Crystal, Space group, Case, Functional, Remark, Result, observed
CNNbTa, "Cm, #8", uniaxial strain ε = -3.6% along [010], LAK, -, calculated band gap 0.00 eV, -
hexagonal close-packed lithium metal, -, "biaxial ε∥ = +1.2%, (11-20) plane", AM05, -, density of states within about 0.2 eV of the Fermi level 0.494 states/eV per atom; mean Fermi velocity 7.867 10⁵ m/s, -
GeMgNP, "P3m1, #156", -, DFT (PBE), -, volume 17.3 Å³ per atom, -
O3PbZr2, "P-6m2, #187", -, DFT (LDA), -, calculated band gap 0.00 eV, -
InN (indium nitride), "P63/mmc, #194", -, GFN1-xTB (tight binding), -, volume 15.2 Å³ per atom, InN (P63mc): volume = 15.39 Å³/atom (diffraction)
BaSrTi2O6 (BST50), "P4/mmm, #123", -, PET-MAD-S 1.6 (machine-learned potential), -, volume 12.3 Å³ per atom, -
TaWS4, P-6m2, -, PBE+D3(BJ), -, formation energy -1.06 eV per atom, -
AgLuNb4O12, "P-1, #2", -, DFT (PBEsol), -, mean electron effective mass 1.85 electron masses, -
Sr2AlTaO6 (strontium aluminum tantalate), "P4/mmm, #123", "biaxial ε∥ = -2%, (001) plane", DFT (PBEsol), -, lattice constant a 3.846 Å; lattice constant c 7.912 Å; density 6.800 g/cm³; mean distance to the nearest neighbour 2.063 Å; shortest distance from Ta to its first shell of neighbours 1.923 Å; longest distance from Ta to its first shell of neighbours 1.977 Å, -
Hf4S7Se, "P3m1, #156", "-2.25% biaxial strain parallel to (0001), zero out-of-plane strain", HSE06@PBE, -, calculated band gap 1.31 eV, -
wurtzite magnesium telluride, -, -, GW (G0W0@PBE), -, calculated band gap 3.67 eV, "band gap = 3.49 eV (β, wurtzite, direct)"
ZrS2 (zirconium disulfide), "Fm-3m, #225", -, hybrid DFT (HSE06), -, calculated smallest direct gap 0.659 eV, -
GeNi4Si, "P-6m2, #187", in the unit cell of Ir4SiGe, optB86b-vdW, -, density of states within about 0.2 eV of the Fermi level 0.763 states/eV per atom, -
Al7P2As5, R3m, -, PET-OMAD-S (machine-learned potential), without LO-TO splitting, highest zone-center phonon frequency 441 cm⁻¹, -
Br2Cl2Ti, "Cmmm, #65", -, DFT (r2SCAN), -, calculated band gap 0.51 eV, -
TiN (titanium nitride), -, -, DFT (PBEsol), -, density of states within about 0.2 eV of the Fermi level 0.399 states/eV per atom; mean Fermi velocity 7.432 10⁵ m/s; shear modulus (Hill average) 196.0 GPa; Young's modulus (Hill average) 482.0 GPa; elastic constant C11 633.3 GPa; elastic constant C12 129.1 GPa, "shear modulus = 210 GPa (polycrystal, 298 K), Young's modulus = 350 GPa, C11 = 625 GPa (cubic), C12 = 165 GPa (cubic)"
K2NiF4-type CoLa2O4, -, -, DFT (PBE), -, formation energy -2.64 eV per atom, -
BiSbSe2Te, -, 2D sheet, SCAN, -, electron affinity 4.83 eV, -
Co2Fe3Pd2, "R3m, #160", uniaxial strain ε = -1.2% along [0001], DFT (LDA), -, "density of states within about 0.2 eV of the Fermi level 1.463 states/eV per atom; spin polarisation near the Fermi level -20.78 %; largest spin moment on one atom 2.478 μB; energy relative to the unstrained cell 1.669 meV/atom; uniaxial stress, positive in tension -3.716 GPa", -
BaGaLaO4, "I4mm, #107", uniaxial strain ε = -1.5% along [001], DFT (PBE), without LO-TO splitting, highest zone-center phonon frequency 539 cm⁻¹, -
GeLa2MgO6, "P4/mmm, #123", -, PBE0@PBE, -, calculated band gap 5.47 eV, -
rocksalt cadmium telluride, "Fm-3m, #225", -, DFT (PBEsol), -, volume 26.6 Å³ per atom, CdTe (F-43m): volume = 34.01 Å³/atom (diffraction)
O8P2Te, "Pnnm, #58", initial symmetry Pnnm, HSE06@PBE, -, calculated smallest direct gap 1.589 eV, -
HgSTeZn, "Pmm2, #25", "+1.6% biaxial strain parallel to (001), zero out-of-plane strain", DFT (PBE), without LO-TO splitting, highest zone-center phonon frequency 213 cm⁻¹, -
Si6TaTiW, "P2, #3", -, DFT (LDA), -, volume 13.5 Å³ per atom, -
NiBr2 (nickel(II) bromide), "R-3m, #166", under 3 GPa, DFT (LDA), -, largest spin moment on one atom 1.286 μB, NiBr2 (R-3m) at ambient pressure: ordered moment = 2 μB (for Ni)
SSeSn, -, "2D sheet, in the unit cell of PtSSe", hybrid DFT (HSE06), doubtful, ionization potential 6.45 eV, -
MoSe4W, -, 2D sheet, HSE03, -, electron affinity 3.73 eV, -
zincblende germanium carbide, "F-43m, #216", "biaxial ε∥ = +1%, (001) plane", DFT (PBE), -, volume 12.4 Å³ per atom, -
Ga2In3N6Sc, "C2, #5", -, DFT (PBEsol), -, mean electron effective mass 0.14 electron masses, -
CHfNTi, "P3m1, #156", -, PET-MAD-S 1.6 (machine-learned potential), -, bulk modulus 235 GPa, -
Hf2N5Ti2V, "R-3m, #166", uniaxial strain ε = -1.5% along [11-20], DFT (PBE), -, volume 10.2 Å³ per atom, -